Computed values

When the Br(F) defect (site 2 of 5) in BaAgF₅ [P1̄, no. 2] (1/20 substitution) is calculated with r2SCAN, the c-axis length is 7.870 angstrom, the avg. dopant–NN distance is 2.358 angstrom and the change in average atomic volume is 8.684 %.
When the Al(As) defect in BaTaRuAs₂ [I4̄m2, no. 119] (1/10 substitution) is calculated with r2SCAN, the c-axis length is 14.20 angstrom, the average distance from the dopant site to its 4 nearest neighbors is 2.573 angstrom and the change in average atomic volume is 0.316 %.
When CaHBr₂ [P1̄, no. 2] is calculated with HSE06 (remark: doubtful: the cell may not be fully relaxed), the c-axis length is 10.06 angstrom.
We ran PBEsol on KNaBeGeCl₆ [R3, no. 146] (remark: doubtful) and found that its c-axis length is 20.46 angstrom.
We ran PBEsol on Cr substituting for Ru in ThCr2Si2-type BaRu2As2 [I4/mmm] (25% Cr) (remark: doubtful) and found that its c-axis length is 12.28 angstrom.
When the Cu(Ag) defect in Ca₂AgGa₃Ge₄ [P4̄m2, no. 115] (x_Cu = 16.7%) is calculated with PBEsol (remark: doubtful: the cells may differ in a second way, such as a distortion that only some of them made, so their differences needn't come from the stated change), the c-axis length is 9.989 angstrom, the average distance from the dopant site to its 4 nearest neighbors is 2.453 angstrom and the change in average atomic volume is -0.741 %.
We ran r2SCAN on Rh substituting for Co in ScCoSn4 [Fmmm] (1 in 4) and found that its c-axis length is 12.75 angstrom, its average distance from the dopant site to its 8 nearest neighbors is 2.778 angstrom and its change in average atomic volume is 1.090 %.
When the Cl(Te) defect (next to 6 Pb) in Pb₂SnSTe₂ [P3m1, no. 156] (1/8 substitution) is calculated with r2SCAN (remark: doubtful: the cells may differ in a second way, such as a distortion that only some of them made, so their differences needn't come from the stated change), the c-axis length is 10.84 angstrom and the change in average atomic volume is -0.893 %.
We ran HSE06 on the Y(Nb) defect in Nb₂O₅ [C2/m, no. 12] (1/8 substitution) (remark: doubtful: two programs disagree under PBEsol) and found that its c-axis length is 6.460 angstrom.
We ran r2SCAN+D3(BJ) on H3OBr [R3m] (remark: doubtful) and found that its c-axis length is 8.851 angstrom.
We ran r2SCAN on HgSnS [P3m1, no. 156] (remark: doubtful) and found that its c-axis length is 5.628 angstrom.
When LiSbF₆ [R3̄, no. 148] is calculated with r2SCAN, the c-axis length is 13.62 angstrom. In experiments on it, a = 5.18, c = 13.6 Å (single crystal, single-crystal XRD).
When Si substituting for O in rutile SnO2 [P42/mnm] (1 in 16) is calculated with r2SCAN, the c-axis length is 3.282 angstrom, the average distance from the dopant site to its 3 nearest neighbors is 2.220 angstrom and the change in average atomic volume is 6.293 %.
We ran r2SCAN on Sr₂RhNi₃Sb₄ [C222, no. 21] and found that its c-axis length is 10.21 angstrom.
We ran r2SCAN on CdHfBi [Fmmm, no. 69] and found that its c-axis length is 14.75 angstrom, its mass per unit volume is 11.16 g/cm³, its mean NN distance is 3.068 angstrom and its avg. distance from Cd to its 9 NNs is 3.121 angstrom.
We ran PBEsol on the Mn(Zr) defect in tetragonal ZrO₂ (1/8 substitution) and found that its c-axis length is 5.182 angstrom, its average distance from the dopant site to its 4 nearest neighbors is 1.885 angstrom and its change in average atomic volume is -1.077 %.